Calculated properties

3C-silicon carbide by GFN1-xTB (tight binding) → computed minimum direct band gap 3.830 eV; vs experiment: smallest direct gap 6.0 eV (cubic, 300 K)
CdSnO2 (space group #129), under 1.5 GPa by r2SCAN+rVV10 → computed minimum direct band gap 1.285 eV
CrO3 (chromium trioxide) (space group #40) by GW (G0W0 from PBEsol) → computed minimum direct band gap 4.075 eV; vs experiment: optical gap 2.0 eV
Y4PO4Cl (space group #10) by PBE0@PBE → computed minimum direct band gap 3.073 eV
wurtzite aluminum nitride (space group #186) by HSEsol → computed minimum direct band gap 5.517 eV; vs experiment: band gap 6.0 eV (hexagonal)
CdPbSe2 (space group R-3m) by PBEsol → computed minimum direct band gap 0.664 eV
BaSrTi2O6 (BST50) (space group #225), uniaxial [111] strain of +1.5% by PBE → computed minimum direct band gap 1.767 eV; vs experiment: BaSrTi2O6 (alloy, Pm-3m): smallest direct gap 3.96 eV (film, optical transmittance)
GaY2BN4 (space group #6) by r2SCAN → computed minimum direct band gap 2.275 eV